crystal & space group & system & experiment & theory & remark & result \\
\hline
In5Ga3As4Sb4 & P1 & neutral Ga-on-In antisite (site 2 of 5), 32-atom cell, from the pure elements & - & DFT (PBEsol) & - & E_form -0.19 eV \\
HgSbP & P3m1 & (112̄0) face, d_slab = 7.7 Å & - & hybrid DFT (HSE06) & - & calculated energy gap 0.68 eV \\
Pd₄Ag & C2/m & substitutional lithium on the palladium site (next to 4 Ag and 8 Pd), 1 out of 28 & - & DFT (r2SCAN) & - & density of states N(E) averaged over approximately E_F ± 0.4 eV 1.271 states/eV per atom \\
TiNbAl₃Pt₃ & Pmm2 & - & - & DFT (r2SCAN) & - & B_0 175 GPa \\
InMnTiS₃ & Cmcm & neutral indium self-interstitial, supercell of 36 atoms & - & DFT (PBEsol) & not the ground state & largest displacement magnitude among host-lattice atoms 2.324 Å \\
Ra₂MgF₆ & I4/mmm & (100) face, d_slab = 4.1 Å & - & HSE12 & doubtful: it includes the strain energy of another functional's geometry & surface energy 0.36 J m-2 \\
Ca₂HFBr₂ & P4̄m2 & - & - & AFQMC & - & cohesive energy per atom 4.039 eV per atom \\
A15 Mo₃Al & Pm3̄n & substitutional cobalt on the molybdenum site, dopant: Co, 4.17% & - & DFT (r2SCAN) & - & density of states N(E) averaged over approximately E_F ± 0.4 eV 0.518 states/eV per atom \\
Ca₂Ni₄InSi₃ & P4̄m2 & neutral silicon-on-nickel antisite (site 3 of 3), relative to the pure elements, supercell of 30 atoms & - & DFT (PBEsol) & - & E_form 0.46 eV \\
CrSCl & Pmmn & free-standing 2D crystal, 1 layer thick & - & vdW-DF & - & cleavage energy E_cl 0.33 J m-2 \\
TaPt9Ga2 & P4/mmm & Si substituting for Ga, 1 in 8 & - & r²SCAN+SOC & doubtful: it includes the strain energy of another functional's geometry & substitution energy 0.48 eV \\
Ba₆SeS₄ & C2/m & - & - & DFT (PBEsol) & - & mixing energy relative to Ba₆S₅ and Ba₆Se₅ in the C2/m structure 3.015 meV per atom \\
Ca₃Al₂P₄ & C2/c & substitutional gallium on the aluminum site, 1 out of 8 & - & DFT (PBEsol) & - & substitution energy 0.55 eV \\
TiNi₃Al₄ & I4/mmm & (100) face, d_slab = 9.7 Å & - & r²SCAN+rVV10 & doubtful: it includes the strain energy of another functional's geometry & surface energy 2.07 J m-2 \\
FeNiTe & P-3m1 & - & - & rVV10 & doubtful: differences from other cells or methods may come from unequal k-meshes, smearings or other settings & maximum site-projected spin moment 2.483 μB; MAE (positive for easy axis) 0.024 meV per atom; magnetocrystalline anisotropy energy density (positive for an easy axis) 0.213 MJ/m³ \\
YCoGa & P-62m & (10-10) surface, 17.9 Å film & - & DFT (PBEsol) & - & surface energy 1.67 J m-2 \\
Nb4W2Mo3 & P-3m1 & (11-20) surface, 9.0 Å film & - & DFT (r2SCAN) & - & density of states N(E) averaged over approximately E_F ± 0.2 eV 0.763 states/eV per atom \\
ZrW₂O₈ & Pmn2₁ & substitutional lanthanum on the zirconium site, 1 out of 4 & undoped ZrW2O8 (P213): band gap = 4.0 eV & r²SCAN+rVV10 & - & calculated width of the largest electronic gap close to E_F 3.677 eV; calculated HOMO-LUMO energy gap ΔE_HL 0.000 eV \\
Ca₂BiF & P4/nmm & (001) face, d_slab = 8.8 Å & - & HSEsol+SOC & - & calculated energy gap 0.96 eV \\
Pd₄Bi₃ & I4/mmm & (101) face, d_slab = 10.4 Å & - & DFT (PBEsol) & - & surface energy 0.94 J m-2 \\
RaRhF₆ & R3̄m & - & - & DFT (r2SCAN) & doubtful: the run may have ended in a false, metastable or unconverged electronic or spin state & density of states N(E) averaged over approximately E_F ± 0.2 eV 0.699 states/eV per atom; spin polarisation near the Fermi level -99.96 % \\
A15 Nb3Si & Pm-3n & - & - & r²SCAN-L & - & density of states N(E) averaged over approximately E_F ± 0.4 eV 1.086 states/eV per atom \\
KSrRhH₆ & F4̄3m & (110) face, d_slab = 8.1 Å & - & mBEEF & - & ionisation energy 5.39 eV \\
TlHClBr & Cm & (010) face, d_slab = 15.0 Å & - & optB88-vdW & - & ionisation energy 6.01 eV \\